First-principles data

DFT (PBEsol) run on Mg2Se4TeZn3 (Imm2) finished: E_f = -0.8 eV atom⁻¹
r2SCAN meta-GGA run on CoGeMn2 (F-43m), at 4 GPa (remark: doubtful) finished: magnetization M = 0.8 μB/atom [measured: CoGeMn2 (F-43m) at ambient pressure: saturation moment per atom = 0.7475 μB (polycrystal, 5 K, SQUID)]
r2SCAN meta-GGA run on Zr2IrCo (R-3m) finished: elastic constant C33 = 258.6 GPa, elastic constant C44 = 58.40 GPa, highest Gamma-point phonon wavenumber of the calculated cell = 214.8 cm-1, highest spin magnetic moment among all atomic sites = 1.653 μ_B, Poisson's ratio (Voigt–Reuss–Hill average) = 0.339, longitudinal sound speed in the polycrystalline material = 4.918 km/s
r2SCAN+rVV10 run on AlGaNiPt2Ti (Amm2) (remark: doubtful: it includes the strain energy of another functional's geometry) finished: ΔE relative to the Pmm2 ordered structure (0% unlike pairs) = 3.952 meV/atom
TM run on AuF6Ru (R-3) finished: highest spin magnetic moment among all atomic sites = 1.841 μ_B
SevenNet-0+D3(BJ) (machine-learned potential) run on Sc4Se3Te3 (R-3m), (0001) plane strained biaxially by +1.5% finished: E_strained − E_unstrained = 2.392 meV/atom, mean in-plane stress (negative in compression) = 0.991 GPa
HSE06 hybrid DFT run on S6Sr3W (C2/m) finished: theoretical band gap Eg = 1.0 eV
DFT (PBEsol) run on SrGdF5 (P4/mmm) finished: cell volume per atom = 13 A^3/atom